According to HSE06@PBE, a freestanding sheet of InTe (lattice fixed to that of InSe) has a theoretical smallest valence-to-conduction band gap at the same k-point of 2.434 eV. At the HSE06@PBE level, K3ClBr2 [P-6m2, no. 187] shows a theoretical smallest valence-to-conduction band gap at the same k-point of 5.606 eV. At the PBE level, HfGe2SiO8 [Pmmm, no. 47] (7.5 GPa) shows a theoretical smallest valence-to-conduction band gap at the same k-point of 1.664 eV. According to PBEsol, Ag3AsSe3 [R3c, no. 161] (+2.25% (0001) biaxial strain, out-of-plane dimension fixed) has a theoretical smallest valence-to-conduction band gap at the same k-point of 0.889 eV. According to TASK, Ge3SiO8 [Cmmm, no. 65] (+1% (001) biaxial strain) has a theoretical smallest valence-to-conduction band gap at the same k-point of 3.820 eV. In experiments on SiO2 (P42/mnm), the optical gap is 8.75 eV (single crystal, 290 K, optical absorption threshold). According to HSE06, stishovite (SiO2) [P42/mnm] has a theoretical smallest valence-to-conduction band gap at the same k-point of 7.191 eV. According to LDA, ZrWO5 [I4mm] (at 10 GPa) has a theoretical smallest valence-to-conduction band gap at the same k-point of 1.653 eV. Experiment gives Al3GaN4 (alloy, P63mc) a band gap of 5.2 eV (film, doped, 295 K, photoluminescence). At the PBE level, Al3GaN4 [Pm, no. 6] (uniaxial strain ∥ [100]: -1%) shows a theoretical smallest valence-to-conduction band gap at the same k-point of 3.392 eV. In the lab, MgSiO3 (enstatite, Pbca) shows a band gap of 8.8 eV (300 K, normal-incidence specular reflectance). At the HSE06@PBE level, protoenstatite (MgSiO3) shows a theoretical smallest valence-to-conduction band gap at the same k-point of 6.771 eV. At the PBEsol level, V3Ga3N8 [Pm, no. 6] shows a theoretical smallest valence-to-conduction band gap at the same k-point of 0.922 eV. At the PBE0@PBE level, β-P4S5 shows a theoretical smallest valence-to-conduction band gap at the same k-point of 3.895 eV. At the PBE0@PBE level, Al6P5As [P-4m2] (at 3 GPa) shows a theoretical smallest valence-to-conduction band gap at the same k-point of 2.781 eV. At the HSE06@PBE level, Cd2SeTe [P-4m2, no. 115] shows a theoretical smallest valence-to-conduction band gap at the same k-point of 1.215 eV. At the HSE06 level, zinc-blende SiGe [F-43m] shows a theoretical smallest valence-to-conduction band gap at the same k-point of 2.236 eV. At the PBEsol level, a freestanding sheet of HgSnSeTe shows a theoretical smallest valence-to-conduction band gap at the same k-point of 1.255 eV. At the PBE level, ZrSiO4 [R-3m, no. 166] (6 GPa) shows a theoretical smallest valence-to-conduction band gap at the same k-point of 3.675 eV. At the HSE06 level, Ba3ZrTi2O9 [Amm2] shows a theoretical smallest valence-to-conduction band gap at the same k-point of 4.519 eV. According to PBE, GaInSc2O6 [R3, no. 146] (-2.25% (0001) biaxial strain, out-of-plane dimension fixed) has a theoretical smallest valence-to-conduction band gap at the same k-point of 4.247 eV. Measurements on SnS2 (CdI2 type, P-3m1) find a smallest direct gap of 2.88 eV (single crystal, forbidden direct transitions, optical absorption). According to HSE06+D3(BJ), SnS2 [I-42d, no. 122] has a theoretical smallest valence-to-conduction band gap at the same k-point of 2.652 eV. According to PBE0@PBE, NbTaK2O6 [R3m, no. 160] (+2.25% (0001) biaxial strain, out-of-plane dimension fixed) has a theoretical smallest valence-to-conduction band gap at the same k-point of 5.059 eV. In experiments on unstrained AlP (zincblende, F-43m), the smallest direct gap is 3.62 eV (298 K). At the r2SCAN level, wurtzite AlP (lattice fixed to that of GaP) shows a theoretical smallest valence-to-conduction band gap at the same k-point of 2.941 eV. According to PBE0@PBE, W2SSe3 [P3m1, no. 156] has a theoretical smallest valence-to-conduction band gap at the same k-point of 2.493 eV. At the PBEsol level, AlIn3P3As [P3m1, no. 156] (uniaxial strain ∥ [0001]: +1.5%) shows a theoretical smallest valence-to-conduction band gap at the same k-point of 0.425 eV. According to HSE06@PBE, ZrS2 [P2_1/c, no. 14] (uniaxial strain ∥ [001]: +1.5%) has a theoretical smallest valence-to-conduction band gap at the same k-point of 1.891 eV. At the PBE level, Al2GaP3 [P3m1, no. 156] shows a theoretical smallest valence-to-conduction band gap at the same k-point of 2.108 eV. According to LDA, GeSiO4 [Pc, no. 7] (uniaxial strain ∥ [010]: +1.5%) has a theoretical smallest valence-to-conduction band gap at the same k-point of 4.154 eV. At the HSE06@PBE level, cubic SrCsBr3 shows a theoretical smallest valence-to-conduction band gap at the same k-point of 5.611 eV. At the r²SCAN+SOC level, Al2PSb [P-4m2, no. 115] shows a theoretical smallest valence-to-conduction band gap at the same k-point of 0.796 eV. Experiment gives ZnSe (F-43m) a band gap of 2.7 eV (zincblende, 298 K). At the PBE0 level, zinc blende ZnSe shows a theoretical smallest valence-to-conduction band gap at the same k-point of 2.839 eV. At the HSE06@PBE level, AgLi2F3 [P-3m1, no. 164] shows a theoretical smallest valence-to-conduction band gap at the same k-point of 4.099 eV. In experiments on MgO (Fm-3m), the band gap is 7.8 eV. According to PBE, wurtzite MgO [P6_3mc, no. 186] has a theoretical smallest valence-to-conduction band gap at the same k-point of 3.498 eV. Experimentally, unstrained Mo0.5W0.5S2 (alloy, 2H, P63/mmc) has a smallest direct gap of 1.94 eV (80 K, reflectance spectroscopy). According to rVV10, WMoS4 [P-6m2] (on the lattice of WMoSe4) has a theoretical smallest valence-to-conduction band gap at the same k-point of 1.013 eV.